First-principles data

Calculations on AgCd2GaSe4 (space group Cm) (+1% biaxial strain in the (010) plane) with r²SCAN+D3(BJ) (remark: doubtful: the gap is so narrow that the bands may be crossed or inverted) yield a computed bandgap of 0.06 eV. As measured, unstrained AgCd2GaSe4 (Pmn21) has a band gap of 1.7 eV (293 K, optical absorption edge).
With SevenNet-0 (machine-learned potential), we obtain for Co8Pt3 (space group C2/m, No. 12) a compression modulus of 182 GPa.